When C34H18O2 (C2) is measured, the volume is 10.39 Å³/atom (296 K, diffraction). According to r2SCAN+rVV10, C34H18O2 (C2) has a volume per atom of 9.8 Å^3/atom. According to r2SCAN+rVV10, monoclinic LiK3Rb2I6 (C2/m, No. 12) has a volume per atom of 42.2 Å^3/atom. At the r2SCAN meta-GGA level, orthorhombic NbZrGe (Pnma, No. 62) shows a volume per atom of 18.6 Å^3/atom. At the r2SCAN+rVV10 level, C8H15ClN4O3 (P-1) shows a volume per atom of 8.9 Å^3/atom. According to r2SCAN meta-GGA, Ba3Ag (Cmcm) has a volume per atom of 50.3 Å^3/atom. At the r2SCAN+U+rVV10 level, tetragonal NiK2Br2Cl4 (I4/mmm, No. 139) shows a volume per atom of 25.0 Å^3/atom. At the r2SCAN meta-GGA level, cubic SnMn3C (Pm-3m, No. 221) shows a volume per atom of 13.7 Å^3/atom. At the r2SCAN+rVV10 level, rhombohedral Zr5P2Te4 (R-3m, No. 166) shows a volume per atom of 23.5 Å^3/atom.